DFT results

With GGA-PBEsol, we obtain for NaBaZr$_2$O$_6$ [P4/mmm, No. 123] a bulk elastic modulus of 151 GPa. With GGA-PBEsol, we obtain for Zn$_7$Rh [Fm-3m, No. 225] a wavenumber of the lowest-lying optical phonon at the Brillouin zone centre (negative if imaginary) of 100.1 cm-1, an electron-phonon interaction constant lambda of 0.449 and an electronic MFP λ$_e$ (T = 300 K) of 7.848 nm. Calculations on In6Te3Se2S [P1] with PBEsol+D3 yield a directionally averaged hole effective mass (harmonic mean) of 0.233 m_e. Calculations on Ti$_2$VCN$_2$ [Cm, No. 8] with PBEsol+DMFT yield a largest long-lived d-shell local moment in the paramagnetic state of 0.296 μ_B, a largest instantaneous d-shell moment m$_{inst}$ of 1.735 μ_B and a m*/m$_{band}$ of 1.254. With GGA-PBEsol, we obtain for CaAu$_2$GeS$_4$ [I222, No. 23] (remark: doubtful: it relaxed to a cell whose proportions differ from the given one's by over 8%) a wavenumber of the lowest-lying optical phonon at the Brillouin zone centre (negative if imaginary) of 32.44 cm-1. Calculations on MgZn$_4$SSe$_4$ [I-4m2, No. 119] with LDA (remark: doubtful: it includes the strain energy of another functional's geometry) yield a ΔH$_f$ of -0.79 eV per atom. Calculations on hcp Rh with PET-OMAD-S (machine-learned potential) yield a stiffness matrix element C44 of 104.2 GPa, a Hill-averaged Poisson ratio of 0.306, an aggregate compressional wave velocity V$_P$ of 6.140 km s⁻¹, a polycrystalline shear wave velocity of 3.244 km s⁻¹ and a θ$_D$ from the mean sound velocity of 453.7 K. Experiment gives Rh (Fm-3m) a Poisson's ratio of 0.27 and a transverse speed of sound of 3470 m/s. Experiment gives Rh (fcc, Fm-3m) a longitudinal speed of sound of 6190 m/s (293 K) and a Debye temperature of 500 K (calorimetric, low-temperature limit). Calculations on B$_6$P$_2$AsSb$_3$ [P3m1, No. 156] with GW (G₀W₀@r²SCAN) yield a calculated electronic band gap of 0.88 eV. With vdW-DF-cx, we obtain for LaAl2C2 [P-3m1] a calculated electronic band gap of 0.00 eV. Calculations on SnCdSeTe [P4mm, No. 99] with GGA-PBEsol yield a volume per atom of 26.9 Å^3/atom. Calculations on Ge$_5$SSe$_3$Te [R3m, No. 160] (+1% biaxial strain in the (0001) plane, other dimensions held) with v2-sregTM yield a calculated electronic band gap of 0.41 eV. Calculations on CaZnGeS4 [I-4] with r²SCAN yield a total (electronic + ionic) dielectric constant of 11.3. Calculations on MgZnO$_2$ [I4$_1$/amd, No. 141] (at 2.5 GPa) with PBEsol+U yield a calculated smallest direct gap of 3.997 eV. When MgZnO2 (alloy, P63mc) is measured, the band gap is 4.5 eV (film). Calculations on zinc-blende GaN [F-43m] (at 4 GPa) with r²SCAN yield an isotropic average of the lattice thermal conductivity tensor at 300 K of 248.5 W/m·K and an orientation-averaged phonon thermal conductivity at 300 K for isotopically pure material of 353.0 W/m·K. When GaN (wurtzite, P63mc) at ambient pressure is measured, the thermal conductivity is 2 W/(cm K). Calculations on CaScAu$_2$Ga$_2$ [P-3m1, No. 164] with GGA-PBEsol yield a volume per atom of 19.6 Å^3/atom. With HSE, we obtain for ZnPt$_2$In [Pmm2, No. 25] a volume per atom of 16.1 Å^3/atom. With r²SCAN, we obtain for Cu2HgSiSeTe3 [Cm] (remark: without LO-TO splitting) a highest phonon wavenumber at q = 0 (without LO–TO splitting) of 369 cm-1. With rVV10, we obtain for Cd$_4$SeSPo$_2$ [I-4, No. 82] a ΔH$_f$ of -0.40 eV per atom. Calculations on LiFeF$_6$ [P312, No. 149] with GAM yield a bulk elastic modulus of 28 GPa. Calculations on SrCaSb [I4/mmm] (at 8 GPa) with MACE-MPA-0+D3(BJ) (machine-learned potential) yield a volume per atom of 27.9 Å^3/atom. With r²SCAN, we obtain for CaNb$_2$Pt$_2$ [I4/mmm, No. 139] a wavenumber of the lowest-lying optical phonon at the Brillouin zone centre (negative if imaginary) of 72.97 cm-1. Calculations on wurtzite BAs [P6$_3$mc, No. 186] with MS-PBEl yield a ΔH$_f$ of -0.08 eV per atom. Calculations on Ca$_2$CoNi$_2$ [C2/m, No. 12] with r²SCAN (remark: not the ground state) yield an aggregate compressional wave velocity V$_P$ of 4.918 km s⁻¹, a polycrystalline shear wave velocity of 2.666 km s⁻¹ and a θ$_D$ from the mean sound velocity of 336.0 K. With HSE, we obtain for FrCs$_2$I$_3$Cl$_6$ [C2/m, No. 12] a ΔH$_f$ of -1.20 eV per atom.